DFT results

Formula  Space group  Case  Functional  Remark  Result  lab value
AgTlS  Pnma  -  optB86b-vdW  -  calculated minimum direct band gap 0.35 eV  -
MoFeO4  Cmmm  transition: Néel  r2SCAN+U fit to orders  -  molecular-field Néel point (fit to ordered spin states) 347 K; magnon velocity v_m by energy-mapping analysis 12.9 km/s  -
NpSc6O12  R-3  -  PBEsol  -  calculated band gap 0.87 eV  -
CuLuSbF  P4/nmm  -  r2SCAN  -  average volume per atom 17.3 Å³ per atom  -
AlMn3Li2O8  C2/m  -  r2SCAN+U  the magnetic order is undecided  net spin moment 0.00 μB per atom  -
Hf2Zr2In  Cmmm  -  r2SCAN  -  shear modulus μ 51 GPa; E-modulus 131 GPa  -
Ru2Sm5  C2/c  -  PBE  -  bulk modulus K 57 GPa  -
Sn2OF2  C2/m  -  HSE06+D3  -  average volume per atom 18.1 Å³ per atom  volume 18.87 Å³/atom (diffraction)
Rb3NaPd2H4  P21/m  -  DD-r2SCANH with spin-orbit coupling  -  lowest direct band-to-band transition energy minus band gap in DD-r2SCANH 0.00 eV  -
In3AgAs2Te2  P-4m2  -  HSE06  -  calculated band gap 0.42 eV  -
ZnV  Pm-3m  -  PBE  -  largest atom-resolved magnetic moment 1.19 μB; magnetization 0.00 T; absolute spin polarisation at the Fermi level 0.0 %; E(lowest non-FM order) − E(FM) -16 meV per magnetic atom  -
orthorhombic TiLaO3  Pnma  -  r2SCAN+U  -  formation enthalpy -3.58 eV atom⁻¹  -
ZrCs2Te3  Cmcm  -  PBE  -  net spin moment 0.00 μB per atom  -
Mo3S4  Amm2  -  r2SCAN  -  average volume per atom 18.5 Å³ per atom  Mo3S4 (R-3): volume 18.99 Å³/atom (diffraction)
Sc2S3  Immm  -  r2SCAN  -  formation enthalpy -2.18 eV atom⁻¹  Sc2S3 (Fddd): formation enthalpy -1171.5 kJ/mol (298 K)
ThCuCl6  C2  -  r2SCAN  -  mass density 3.49 g/cc; energy relative to competing phases 81 meV per atom; E_coh per atom 3.98 eV atom⁻¹  -